We ran PBEsol+DMFT at 600 K, paramagnetic on LTO La₂NiO₄ (double counting: following, kelvin: 600) and found that its DMFT gap in the paramagnetic phase is 1.7 eV, its maximum persistent local magnetic moment along one axis in the paramagnetic state (DMFT) is 1.8 Bohr magnetons and its largest instantaneous local magnetic moment along one axis from DMFT is 1.89 Bohr magnetons. As measured, La2NiO4 (Cmce) has a band gap of 4.0 eV (charge-transfer gap from optical and X-ray absorption spectra).

When cubic Hg1 N1 Ni3 in Pm3̄m, #221 is calculated with PBEsol+DMFT at 600 K with a fixed double counting, paramagnetic, the DMFT gap in the paramagnetic phase is 0.0 eV, the DFT+DMFT mass enhancement factor is 1.5, the DMFT Sommerfeld coefficient per mole of formula units is 9.1 mJ/(mol K²), the largest instantaneous local magnetic moment along one axis from DMFT is 1.02 Bohr magnetons and the maximum persistent local magnetic moment along one axis in the paramagnetic state (DMFT) is 0.1 Bohr magnetons.

When L21 Co₂FeSi (double counting: fixed, kelvin: 600) is calculated with PBEsol+DMFT at 600 K with a fixed double counting, paramagnetic, the DMFT gap in the paramagnetic phase is 0.0 eV, the maximum persistent local magnetic moment along one axis in the paramagnetic state (DMFT) is 2.5 Bohr magnetons and the largest instantaneous local magnetic moment along one axis from DMFT is 2.72 Bohr magnetons.

When tetragonal Ni2 Sn1 V1 in I4/mmm, #139 (double counting: fixed, kelvin: 600) is calculated with PBEsol+DMFT at 600 K with a fixed double counting, paramagnetic, the DMFT gap in the paramagnetic phase is 0.0 eV, the DFT+DMFT mass enhancement factor is 2.0, the DMFT Sommerfeld coefficient per mole of formula units is 20.0 mJ/(mol K²), the maximum persistent local magnetic moment along one axis in the paramagnetic state (DMFT) is 1.2 Bohr magnetons and the largest instantaneous local magnetic moment along one axis from DMFT is 2.22 Bohr magnetons.